Simulation summary

According to r2SCAN+rVV10, RuLa3N5 (Pnma, #62) has a maximum atomic magnetic moment μ_max of 0.59 μ_B, a μ_0M_s of 0.00 T and a FM stabilisation energy against the most favourable competing order of -54.5 meV per magnetic atom. At the r2SCAN level, Sn2Ge (Pnna, #52) shows an E_f of 0.1 eV per atom. At the r2SCANh level, Ta2CaO6 (P-31m, #162) shows a magnetization M of 0.0 μ_B/atom. According to r2SCAN, Na2BeF4 (Ama2) has a mass density of 2.70 g/cc and an energy of cohesion of 4.60 eV per atom. As measured, Na2BeF4 (orthorhombic S1_2, Pnma) has a density of 2.475 g/cm³. According to r2SCAN, BiMg2Sc3S8 (R-3m) has a magnetization M of 0.0 μ_B/atom. According to PBEsol, Re2TaTi (R-3m, #166) has an incompressibility of 273 GPa. According to r2SCAN, VScB4 (P6/mmm, #191) (spin-orbit: if heavy) has a ρph(300 K) along the best-conducting direction (r2SCAN, SOC-corrected where applicable) of 8.88 μΩ-cm, a resistivity along the most resistive direction divided by that along the least resistive (r²SCAN, any spin-orbit correction included) of 2.15, an electrical resistivity due to phonon scattering at 77 K in the Ziman approximation, using r2SCAN with any correction for spin-orbit interaction of 0.35 μΩ-cm, a phonon-limited TCR at 300 K of 0.546 % per K, a τ_Drude (300 K, r2SCAN, SOC-corrected where applicable) of 29.6 fs and a plasma frequency ωp (r²SCAN, with any spin-orbit correction) of 3.91 eV. According to r2SCAN, IrCo3 (Pm-3m, #221) has an E_f of 0.0 eV per atom. At the PBEsol level, Ta3Al7N12 (P31m, #157) shows an E_f of -1.2 eV per atom. According to r2SCAN, LaCaC4 (P4/mmm, #123) has a reflectance contrast between polarisations at 555 nm of 11 points. At the Boltzmann equation in PET-MAD, on a structure that the potential relaxed and DFT didn't level, SnS (Ama2) (temperature: 300) shows an average lattice thermal conductivity at 300 K from the Boltzmann transport equation with a machine-learned potential of 2.05 W m⁻¹ K⁻¹, a largest principal value of the lattice thermal conductivity tensor at 300 K (machine learning interatomic potential, phonon BTE) of 3.23 W m⁻¹ K⁻¹, a MLIP-BTE phonon thermal conductivity at 300 K, minimised over all directions of 0.67 W m⁻¹ K⁻¹, a κL,max/κL,min at 300 K (MLIP, BTE) of 4.81, a Tr(κL)/3 of the isotope-pure crystal at 300 K from the phonon Boltzmann equation with an ML interatomic potential of 2.07 W m⁻¹ K⁻¹ and an avg. phonon linewidth/frequency (300 K, BTE, ML potential) of 4.50 %. Experimentally, SnS (Pnma) has a thermal conductivity of 3.03 W/(m K) (single crystal, 298 K, lattice part, before Se alloying). At the r2SCAN level, GaInPt2Ta2 (P-4m2, #115) shows an E_f of -0.6 eV per atom. According to HSE06, Pd2BeS3 (P-4m2, #115) has a calculated smallest valence-to-conduction band separation at the same k-point of 1.39 eV. At the AMSET without the carriers' screening of phonons (r2SCAN's bands fitted to HSE06's, with spin-orbit coupling) level, ScAgSe2 (P-3m1, #164) shows a ratio of POP to total scattering rate for holes in the pristine crystal at T = 300 K of 98 %, a ratio of the maximum p-type power factor along the best axis to the worst-axis power factor at the same carrier concentration (AMSET, 300 K) of 2.0, a (S²σ)_max for hole doping along the highest-PF axis (AMSET, T = 300 K) of 3.4 μW/(cm K²), a hole conductivity σp from AMSET (10¹⁹ holes/cm³, 300 K) of 113 S/cm and a μp from AMSET at 300 K and 10¹⁹ holes/cm³ of 70 cm²/Vs. At the r2SCAN level, Ag2CdSiTe4 (I-4) shows a magnetization M of 0.0 μ_B/atom. At the r2SCAN+rVV10 level, InGa4S5 (Pnnm) shows an incompressibility of 30 GPa. According to r2SCAN, calcite-type ScBO3 (temperature: 300) has a lattice thermal conductivity along the most conductive direction at 300 K (BTE, r2SCAN) of 18.30 W m⁻¹ K⁻¹, an average lattice thermal conductivity κL at 300 K without isotope scattering (Boltzmann transport equation, r2SCAN) of 18.10 W m⁻¹ K⁻¹, a four-phonon scattering rate of heat-carrying phonons normalized to their total rate at 300 K (Boltzmann equation, r2SCAN functional) of 4.9 %, a thermal-conductivity-weighted median phonon mean free path at 300 K from r2SCAN BTE calculations of 32.7 nm, a κph,a (300 K, r2SCAN BTE) of 18.30 W m⁻¹ K⁻¹ and a lattice thermal conductivity along the b axis at 300 K (BTE, r2SCAN) of 18.30 W m⁻¹ K⁻¹. When it is measured, the thermal conductivity is 23 W/(m K) (along c, 300 K, absolute steady-state longitudinal heat flow). According to B3LYP, GeO2 (Pn-3m) has a calculated bandgap of 3.4 eV. In the lab, GeO2 (rutile, P42/mnm) shows a band gap of 4.68 eV (10 K, optical absorption). At the r2SCAN level, ZrK2O3 (Cmc2_1, #36) shows a shear modulus of 24 GPa and a modulus of elasticity of 62 GPa. At the Boltzmann equation in PET-MAD, on a structure that the potential relaxed and DFT didn't level, W2Cs3O6F3 (P6_3/mmc, #194) (temperature: 300) shows an avg. phonon linewidth/frequency (300 K, BTE, ML potential) of 16.20 %. At the phonons alone in PBEsol, with the spins held in order, at 300 K level, SnFe8 (R-3, #148) shows an intrinsic (phonon-limited) resistivity ρ at 300 K of 15.23 μΩ-cm and a phonon-limited electron mean free path at 300 K of 12.4 nm. According to r2SCAN, Sr3PdO4 (Pbam) has an incompressibility of 87 GPa. According to r2SCAN, the (110) surface of IrRhP (F-43m, #216) has a vacuum work function of 4.9 eV. At the HSE06 level, UPbRb2O6 (Fm-3m, #225) shows an E_f of -2.1 eV per atom.